[GLLB-SC] orthorhombic ZnGeN2 [Pna21], (100) surface, 11.0 Å film: calculated band gap = 2.24 eV [measured: bulk ZnGeN2 (beta-NaFeO2-type orthorhombic, Pna21): band gap = 3.4 eV (powder, UV-vis diffuse reflectance)]